When zinc-blende ZnTe is calculated with PBE, the theoretical smallest direct gap is 1.071 eV. Experimentally, it has a band gap of 2.25 eV (zinc blende).
When a freestanding sheet of HfSTe (+2% biaxial strain in its plane) is calculated with PET-MAD-S 1.6 (machine-learned potential), the energy relative to the unstrained cell is 8.125 meV/atom and the mean in-plane stress, positive in tension is 1.462 N/m.
We ran PBE+D3(BJ) on 1T-TiTe2 (P-3m1) (at 2 GPa) and found that its change in volume is -4.094 %.
When SnF4 (I4/mmm) (-0.8% biaxial strain in the (001) plane) is calculated with r2SCAN+D3(BJ), the volume is 12.6 Å³/atom. Experimentally, unstrained SnF4 (I4/mmm) has a volume of 13.01 Å³/atom (diffraction).